{"formula": "francisite (BiCu3O2(SeO3)2Cl)", "case": "on the r2SCAN+D3 structure", "xc": "HSE06", "remark": "on the structure from r²SCAN+D3", "optical dielectric constant": 3.96}
{"formula": "V", "sg": "Im-3m, no. 229", "lab value": "bulk modulus = 161.9 GPa (bcc)", "xc": "r2SCAN", "bulk modulus K [GPa]": 194}
{"formula": "cubic Laves phase GdIr2", "xc": "RPBE", "spin magnetic moment of Gd [μ_B]": 6.99}
{"formula": "ReB4", "sg": "P63/mmc, no. 194", "xc": "PBE", "elastic stiffness c33 [GPa]": 1006, "elastic stiffness c44 [GPa]": 174, "elastic stiffness c66 [GPa]": 222}
{"formula": "Heusler Ni2VSn", "lab value": "volume = 13.74 Å³/atom (diffraction)", "xc": "PET-OMat (a learned potential that was trained on PBE), at its own relaxed structure and not DFT's", "remark": "in space group I4/mmm", "average volume per atom [Å^3/atom]": 14}
{"formula": "PdSe", "sg": "P42/mbc, no. 135", "case": "on the r2SCAN structure", "xc": "LC-ωPBE", "calculated minimum direct band gap [eV]": 5.24}
{"formula": "OsSb2", "sg": "Pnnm", "lab value": "volume = 20.95 Å³/atom (diffraction)", "xc": "PBE+D3", "average volume per atom [Å^3/atom]": 21}
{"formula": "GaBr3", "sg": "P21/c, no. 14", "lab value": "GaBr3 (phase not stated): formation enthalpy = -92.4 kcal/mol (298 K)", "xc": "RPBE", "remark": "it relaxed far from the starting structure", "enthalpy of formation [eV/atom]": -0.9}
{"formula": "α-SnS", "sg": "Pnma", "lab value": "formation enthalpy = -100 kJ/mol (298 K)", "xc": "r2SCAN", "enthalpy of formation [eV/atom]": -0.5}
{"formula": "cubic SiAs2", "lab value": "a = 6.023 Å (diffraction)", "xc": "PBEsol", "a [Å]": 6.023}
{"formula": "B2 ScRh", "sg": "Pm-3m", "lab value": "volume = 16.45 Å³/atom (diffraction)", "xc": "PET-OMATPES (a learned potential that was trained on r²SCAN), at its own relaxed structure and not DFT's", "average volume per atom [Å^3/atom]": 17}
{"formula": "Cs2Hg3S4", "sg": "Ibam, no. 72", "lab value": "a = 6.278, b = 11.601, c = 14.431 Å (293 K, diffraction, on the paper's own axes)", "xc": "optB86b-vdW", "a [Å]": 6.270, "lattice constant b [Å]": 11.726, "cell parameter along the c axis [Å]": 14.323}
{"formula": "rhombohedral Ni3S2", "lab value": "a = 5.746, c = 7.134 Å (heazelwoodite, rhombohedral)", "xc": "r²SCAN-L", "a [Å]": 5.719, "cell parameter along the c axis [Å]": 7.102}
{"formula": "EuB6", "sg": "Pm-3m, no. 221", "xc": "PBE0", "calculated band gap [eV]": 0.0}
{"formula": "orthorhombic LaGaO3", "sg": "Pnma, no. 62", "case": "on the r2SCAN structure", "lab value": "band gap = 4.4 eV (orthorhombic perovskite)", "xc": "evGW0", "calculated minimum direct band gap [eV]": 6.22}
{"formula": "1T-TiSe2", "sg": "P-3m1", "xc": "BEEF-vdW, Reuss's bound, as under hydrostatic pressure", "bulk modulus K [GPa]": 9}
{"formula": "A15 Nb3Al", "sg": "Pm-3n, no. 223", "xc": "r²SCANh", "magnetic moment per atom [μB per atom]": 0.0}
{"formula": "spinel Ge3N4", "xc": "BLYP", "elastic stiffness c33 [GPa]": 308, "elastic stiffness c44 [GPa]": 202, "elastic stiffness c66 [GPa]": 202}
{"formula": "HfAu", "sg": "P4/nmm", "xc": "RPBE", "enthalpy of formation [eV/atom]": -0.5}
{"formula": "NaMnF3", "sg": "Pnma, no. 62", "xc": "revPBE", "bulk modulus K [GPa]": 52}
{"formula": "SrO2", "sg": "I4/mmm, no. 139", "case": "on the r2SCAN structure", "xc": "diffusion Monte Carlo", "cohesive energy [eV/atom]": 4.45}
{"formula": "livingstonite (HgSb4S8)", "case": "on the r2SCAN+rVV10 structure", "lab value": "band gap = 1.68 eV", "xc": "HSE06 with spin-orbit coupling", "calculated band gap [eV]": 1.7}
{"formula": "Rb2CO3", "sg": "P21/c, no. 14", "xc": "rev-vdW-DF2", "calculated minimum direct band gap [eV]": 3.57}
{"formula": "perovskite NaOsO3", "lab value": "band gap = 0.1 eV (extrapolated to 0 K, by optical conductivity)", "xc": "rVV10", "calculated band gap [eV]": 0.2}